Calculated properties

crystal	space group	theory	remark	result	observed
N6Ta5 (11-23)	No. 193	DFT-r2SCAN	-	work function Φ 3.82 eV	-
R-Nb2O5	C2/m	DFT-r2SCAN	-	cell volume per atom 14.0 Å3/atom	volume = 14.64 Å³/atom (diffraction)
Sn4TeS3	Pm	DFT-r2SCAN	-	r2SCAN electron-phonon coupling constant λ at a doping of 0.05 electrons per atom 0.65; logarithmic moment ω_log of the r2SCAN Eliashberg spectral function at a doping level of 0.05 e⁻/atom 8.8 meV; r2SCAN superconducting transition temperature from anisotropic theory with 0.05 added electrons per atom 2.8 K; superconducting critical temperature T_c with 0.05 added electrons per atom in r2SCAN 2.7 K	-
CsTeSe3	P21/c	DFT-r2SCAN	-	r2SCAN high-frequency relative permittivity 8.44	-
As4S4 (010)	No. 15	r2SCAN+rVV10	-	specific surface energy 0.19 J m-2	-
CaLa4Mo2O12	No. 2	r2SCAN+U	-	theoretical density 5.84 g/cc	-
Pd6Si	Cmcm	DFT-r2SCAN	-	mean imaginary relative permittivity ε″ due to interband transitions in the 800–2500 nm range 49.3; volume-normalized absorption cross-section of a small spherical particle in water, averaged over λ = 700–1350 nm 4.2 μm² per μm³; volume-normalized absorption cross-section of a small spherical particle in water, averaged over λ = 400–700 nm 16.2 μm² per μm³	-
Co5Fe5Mo2Y	No. 2	DFT-r2SCAN	-	shear modulus 61 GPa; elastic modulus (E) 162 GPa	-
chalcopyrite AgAlS2	-	DFT-r2SCAN	-	theoretical density 3.89 g/cc; decomposition energy (negative if stable) -79 meV per atom; cohesion energy 4.01 eV per atom	density = 3.94 g/cm³ (chalcopyrite)
Co3Ni5	No. 65	DFT-r2SCAN	-	shear modulus 77 GPa; elastic modulus (E) 207 GPa	-
Hf3O8Ti	No. 2	DFT-r2SCAN	-	lattice thermal conductivity along the a axis at 300 K from the Boltzmann transport equation with r2SCAN 4.38 W/m-K; r2SCAN lattice thermal conductivity κ_L in the b direction at 300 K from the phonon Boltzmann equation 4.44 W/m-K; c-axis lattice thermal conductivity at 300 K from the Boltzmann transport equation with r2SCAN 4.81 W/m-K; phonon mean free path at which the normalized cumulative κ_L reaches 0.5 (BTE with r2SCAN, T = 300 K) 21.6 nm; direction-averaged phonon thermal conductivity of the isotopically pure crystal at 300 K from the Boltzmann transport equation with r2SCAN 4.55 W/m-K; τ_4ph⁻¹/τ_tot⁻¹ for heat-carrying modes (r2SCAN-BTE, T = 300 K) 9.0 %	-
Mn3NiO12Y4	No. 2	r2SCAN+U	-	theoretical E_gap 0.46 eV	-
K3V3O8	P-3m1	Meep, on r2SCAN+U with the gap of HSE06	-	extinction ratio of the wire-grid polariser at a wavelength of 248 nm 6.2 dB; wire-grid transmittance T at λ = 248 nm 78 %	-
Lu4O9Sr3	No. 155	the Bethe-Salpeter equation (on r2SCAN's bands)	-	lowest singlet exciton binding energy from the Bethe–Salpeter equation 0.410 eV; lowest bright exciton oscillator strength for optimally polarised light 1.5 per nm³; first bright exciton's total oscillator strength 0.49 per nm³; offset above S_1 of the lowest singlet exciton that is not optically dark 0.000 meV; splitting between the lowest singlet and the lowest bright exciton 0.000 meV	-
IrMn3	No. 194	DFT-r2SCAN	-	theoretical density 10.49 g/cc; decomposition energy (negative if stable) 28 meV per atom; cohesion energy 4.54 eV per atom; DOS at E_F 0.51 per eV per atom	IrMn3 (L12 (AuCu3 type), Pm-3m): density = 11070 kg/m³, or 11.07 g/cm³
CdGe2As2	R-3m	DFT-r2SCAN	-	lowest principal value of ρ_e-ph at 300 K from r2SCAN with any correction for spin-orbit interaction 19.98 μΩ cm	-
BiIn2Te3 (105)	No. 71	r2SCAN+rVV10	-	specific surface energy 0.38 J m-2	-
MnO5Sr2Ti	No. 46	HSE06, on the structure from r2SCAN+U	-	electronic contribution to the dielectric constant 4.31	-
C3Mo2Nb2	No. 12	r2SCAN, for the best-conducting or the mean polarisation	above a zero of ε1 at 0.69 eV that is too damped to count	lowest plasmon energy (best-conducting or mean polarization) 23.96 eV	-
Ca3Ga3Li	No. 12	DFT-PBEsol	-	magnetic moment 0.00 μ_B/atom	-
Tm3Au3Sb4	I-43d	DFT-HSE06	-	ΔH_f -0.88 eV per atom	-
orthorhombic La2O7Ti2	No. 36	r2SCAN with independent particles and HSE06's gap, where absorption reaches 1 per μm	by direct transitions alone, 0.19 eV above the indirect gap	photon energy at which the absorption coefficient reaches 1 μm⁻¹ 4.73 eV	-
AgIn3Sb2Te2	No. 115	r2SCAN+rVV10	-	ΔH_f -0.26 eV per atom	-
Cu2S2SeSi	No. 44	DD-r2SCANH with spin-orbit coupling	-	smallest vertical gap relative to the band gap E_g, both from DD-r2SCANH 0.07 eV	-